compound & symmetry & functional & cell volume per atom [A^3/atom] & experimental value \\
\hline
monoclinic Rh3PtBi4 & P2/m, no. 10 & r²SCAN & 21.5 & - \\
monoclinic PdAg4 & C2/m, no. 12 & r²SCAN & 16.9 & - \\
orthorhombic CsCu2Cl3 & Cmcm, no. 63 & r²SCAN+rVV10 & 24.7 & volume 26.35 Å³/atom (diffraction) \\
cubic TiVMoMn & F-43m, no. 216 & r²SCAN & 14.4 & - \\
monoclinic AcCuPuO6 & C2, no. 5 & r²SCAN & 15.0 & - \\
orthorhombic Sr2Ag9In3 & Cmcm, no. 63 & r²SCAN & 21.7 & - \\
monoclinic RbNp3O9 & Pm, no. 6 & r²SCAN & 17.7 & - \\
orthorhombic AgCd2CoF8 & Cmmm, no. 65 & r²SCAN+U & 14.2 & - \\
cubic PdCu4Au & F-43m, no. 216 & r²SCAN & 13.0 & - \\
trigonal SrCuAtO6 & P312, no. 149 & r²SCAN+U & 14.4 & - \\
orthorhombic Sr4CoTaO8 & Cmmm, no. 65 & r²SCAN+U & 13.4 & - \\
monoclinic Ag2ICl6 & C2/c, no. 15 & r²SCAN+rVV10 & 27.8 & - \\
rhombohedral FeC4O4·2H2O & R-3, no. 148 & r²SCAN+U+rVV10 & 12.1 & volume 12.18 Å³/atom (298 K, diffraction) \\
tetragonal La2Zn3GaAl4 & P-4m2, no. 115 & r²SCAN & 20.0 & - \\
tetragonal Y2MnIr4P3 & P-4m2, no. 115 & r²SCAN & 16.2 & - \\
triclinic C11H10ClCuN3O2 & P-1, no. 2 & r²SCAN+rVV10 & 9.8 & - \\
orthorhombic LiHo4Ge4 & Pnma, no. 62 & r²SCAN & 22.0 & - \\
orthorhombic Ag8TiSe6 & Pmn21, no. 31 & r²SCAN & 22.5 & - \\
CaZr2Pd3 & P4/mmm & r²SCAN & 20.1 & - \\
Sr3Pd4Sn2As2 & P-3m1 & r²SCAN & 24.4 & - \\
cubic Cs2KTmF6 & Fm-3m, no. 225 & r²SCAN & 20.5 & - \\
Li13P4N10Cl3 & Fm-3m & r²SCAN & 11.1 & volume 11.27 Å³/atom (298 K, diffraction) \\
monoclinic CsLiSnO3 & P21/m, no. 11 & r²SCAN & 15.8 & - \\
monoclinic Ca15NiIr4O24 & C2, no. 5 & r²SCAN+U & 12.6 & - \\
tetragonal Rb2MgGeTe4 & I-42m, no. 121 & r²SCAN+rVV10 & 34.6 & - \\
orthorhombic Hf3Co2Rh & Cmmm, no. 65 & r²SCAN & 16.4 & - \\
SrAl3Ge & I4mm & r²SCAN & 21.7 & - \\
monoclinic P4O7 & P21/c, no. 14 & r²SCAN+rVV10 & 13.8 & volume 15.12 Å³/atom (diffraction) \\
rhombohedral CaY2Sc & R3m, no. 160 & r²SCAN & 33.0 & - \\
orthorhombic GdSe2S & Cmcm, no. 63 & r²SCAN+rVV10 & 22.2 & - \\
orthorhombic CsYbGeTe3 & Cmcm, no. 63 & r²SCAN+rVV10 & 37.6 & - \\
triclinic C28H36N12 & P-1, no. 2 & r²SCAN+rVV10 & 8.8 & - \\